Compound	Space group	observed	Theory	Remark	Result
hcp Li	P63/mmc	-	DFT (LDA)	-	D(E) averaged from about 0.2 eV below to about 0.2 eV above E<sub>F</sub> 0.495 states/eV per atom; mean Fermi velocity ⟨v<sub>F</sub>⟩ 7.490 10⁵ m/s
TaNbC	P3m1	-	DFT (PBEsol)	without LO-TO splitting	highest phonon wavenumber at q = 0 (without LO–TO splitting) 650 1/cm
ordered Mg<sub>0.5</sub>Zn<sub>0.5</sub>Te	#186	-	GLLB-SC	-	directionally averaged hole effective mass (harmonic mean) 0.338 m0
B2 AuZn	-	volume = 16.23 Å³/atom (diffraction)	PET-OMAD-S (machine-learned potential)	-	average volume per atom 15 Å³ per atom